OsRuB2 (Imm2), element: Ru by PBEsol, harmonic => softest optical mode frequency at q = 0 in GGA-PBEsol (negative if unstable) 214 cm-1, highest Γ-point phonon frequency without LO-TO splitting (PBEsol) 656 cm-1, lowest phonon frequency at cell-doubling q-points (PBEsol, negative if imaginary) 133 cm-1, largest imaginary phonon frequency from PBEsol (shown as negative, 0 if none) 0 cm-1, highest phonon frequency calculated with PBEsol 762 cm-1, average phonon frequency (PBEsol) 393 cm-1
Ni4Th4La (Immm), element: La by PBEsol, harmonic => softest optical mode frequency at q = 0 in GGA-PBEsol (negative if unstable) 27 cm-1, highest Γ-point phonon frequency without LO-TO splitting (PBEsol) 179 cm-1, highest phonon frequency calculated with PBEsol 188 cm-1
In2Si2O7 (C2/m) by PBEsol, harmonic => softest optical mode frequency at q = 0 in GGA-PBEsol (negative if unstable) 107 cm-1, highest Γ-point phonon frequency without LO-TO splitting (PBEsol) 1121 cm-1, lowest phonon frequency at cell-doubling q-points (PBEsol, negative if imaginary) 67 cm-1, largest imaginary phonon frequency from PBEsol (shown as negative, 0 if none) 0 cm-1, highest phonon frequency calculated with PBEsol 1182 cm-1, average phonon frequency (PBEsol) 442 cm-1 [measured: highest zone-centre phonon = 1175 cm⁻¹ (infrared spectroscopy)]
Ni2HoBaO6 (R3) by PBEsol, harmonic => softest optical mode frequency at q = 0 in GGA-PBEsol (negative if unstable) 134 cm-1, highest Γ-point phonon frequency without LO-TO splitting (PBEsol) 570 cm-1, lowest phonon frequency at cell-doubling q-points (PBEsol, negative if imaginary) 39 cm-1, largest imaginary phonon frequency from PBEsol (shown as negative, 0 if none) 0 cm-1, highest phonon frequency calculated with PBEsol 570 cm-1, average phonon frequency (PBEsol) 294 cm-1